{"formula": "ZrTi2N3", "sg": "I4/mmm", "xc": "PBEsol", "theoretical Eg [eV]": 0.00}
{"formula": "Ca3Sc2O6", "sg": "I4/mmm", "xc": "PBEsol", "theoretical Eg [eV]": 2.92}
{"formula": "MgCePd2P2", "sg": "P-3m1", "xc": "HSE06", "E_form [eV atom⁻¹]": -1.17}
{"formula": "Cd3S2Se", "sg": "P63mc", "case": "at 2 GPa", "xc": "B3PW91", "theoretical minimum direct band gap [eV]": 2.165, "median of the energy distribution of optical transitions [eV]": 7.008}
{"formula": "Pt5Al3", "sg": "Pbam", "xc": "r2SCAN+SOC", "E_form [eV atom⁻¹]": -0.92, "lab value": "formation enthalpy = -704 kJ/mol (quoted from the de Boer and Pretorius compilations)"}
{"formula": "Sr2NiO3Br", "sg": "P4/nmm", "xc": "r²SCAN", "B0 [GPa]": 40}
{"formula": "Mg3Nb2O8", "sg": "C2/m", "xc": "r²SCAN", "remark": "doubtful", "hole eff. mass (directional harmonic avg.) [m_e]": 3.096}
{"formula": "Sn2CuTe2F2", "sg": "P-4m2", "xc": "LDA", "remark": "doubtful: it includes the strain energy of another functional's geometry", "E_form [eV atom⁻¹]": -0.96}
{"formula": "Ti4MnCo", "sg": "Cmmm", "xc": "PBEsol", "elastic Debye temperature θD [K]": 441.4}
{"formula": "C14H10B2Cl4O4", "sg": "P-1", "xc": "r2SCAN+D3(BJ)", "volumetric mass density [g/cm^3]": 1.667, "mean nearest-neighbor separation [Å]": 1.248, "lattice parameter b [Å]": 8.053, "unit cell dimension c [Å]": 8.351, "average distance from the B site to its 2 nearest neighbors [Å]": 1.483}
{"formula": "Ni4Ag", "sg": "I4/m", "xc": "EAM (force field)", "remark": "without LO-TO splitting", "ω_max(Γ) [cm^-1]": 245}
{"formula": "PbZn4Te5", "sg": "I4/mmm", "xc": "r²SCAN", "E_form [eV atom⁻¹]": -0.21}
{"formula": "NbRu4Al3", "sg": "I41/amd", "xc": "PBEsol", "B0 [GPa]": 233}
{"formula": "Mn2Fe3Co2", "sg": "Cm", "xc": "HSE12", "electronic DOS in a window of about ±0.2 eV centered on the Fermi energy [states/eV per atom]": 0.218, "spin polarization ratio near the Fermi energy [%]": -15.66, "highest spin moment of any atom [Bohr magnetons]": 3.674}
{"formula": "Cu2ZnSnSSe3", "sg": "P1", "xc": "PET-MAD-S 1.6 (machine-learned potential)", "E_form [eV atom⁻¹]": -0.51}
{"formula": "Hf3TiP4", "sg": "P-6m2", "xc": "r²SCAN", "E_form [eV atom⁻¹]": -1.40}
{"formula": "Pb2CdBeTe4", "sg": "P3m1", "xc": "PBEsol", "E_form [eV atom⁻¹]": -0.16}
{"formula": "PdCoNi2B4", "sg": "Pm", "xc": "WC", "electronic DOS in a window of about ±0.2 eV centered on the Fermi energy [states/eV per atom]": 0.519}
{"formula": "Mn3Si", "sg": "P63/mmc", "case": "120° magnetic order", "xc": "PBEsol", "electronic DOS in a window of about ±0.2 eV centered on the Fermi energy [states/eV per atom]": 1.085, "highest spin moment of any atom [Bohr magnetons]": 1.466, "ΔE vs. the calculation with initially parallel spins [meV per Mn atom]": -12.18, "lab value": "Mn3Si (DO3, Fm-3m): ordered moment = 1.72 μB (for Mn, B site)"}
{"formula": "CaPb2Te3", "sg": "Immm", "xc": "LDA", "lowest optical-branch frequency at the BZ center (negative for an imaginary mode) [cm^-1]": 40.40}
{"formula": "TaIr3Al2", "sg": "P4/mmm", "case": "at 20 GPa", "xc": "r²SCAN", "relative change in volume ΔV/V0 [%]": -6.254}
{"formula": "Li2SnF6", "sg": "P-31m", "xc": "HSE06+BSE", "EB of the lowest-lying direct exciton [eV]": 2.413, "EX (lowest bright state) [eV]": 5.531, "BSE refractive index at 589 nm": 1.535}
{"formula": "AlNbO4", "sg": "P21212", "xc": "SevenNet-l3i5 (machine-learned potential)", "remark": "without LO-TO splitting", "ω_max(Γ) [cm^-1]": 790}
{"formula": "MnRu2PtNi4", "sg": "P4/mmm", "xc": "MACE-MPA-0 (machine-learned potential)", "volume [Å³/atom]": 12.7}
{"formula": "La2ZnPtO6", "sg": "C2/m", "xc": "PBEsol", "closest interatomic contact involving platinum [Å]": 2.011}
{"formula": "Ba2LaTaO6", "sg": "R-3", "xc": "rSCAN", "remark": "doubtful", "electron effective mass [m_e]": 0.86}
{"formula": "BaSr3SeTe3", "sg": "Amm2", "case": "-1% biaxial strain parallel to (010)", "xc": "mTASK", "remark": "doubtful", "electron effective mass [m_e]": 0.37}
{"formula": "BeHgZn8Se6Te4", "sg": "C2", "xc": "SOGGA", "hole eff. mass (directional harmonic avg.) [m_e]": 0.201}
{"formula": "Li4BaAs2", "sg": "R-3m", "xc": "WC", "hole eff. mass (directional harmonic avg.) [m_e]": 0.372}
{"formula": "In2F3", "sg": "C2/m", "xc": "r²SCAN", "volume [Å³/atom]": 18.0}
{"formula": "Y4CoCuS2", "sg": "Amm2", "case": "+3% biaxial strain parallel to (001)", "xc": "TM", "electronic DOS in a window of about ±0.2 eV centered on the Fermi energy [states/eV per atom]": 0.657}
{"formula": "Ti3Ru5Al2", "sg": "P4/mmm", "xc": "r²SCAN", "volumetric mass density [g/cm^3]": 8.334, "mean nearest-neighbor separation [Å]": 2.618, "a [Å]": 3.044, "unit cell dimension c [Å]": 15.11, "average Ru-site bond length (first coordination sphere) [Å]": 2.724}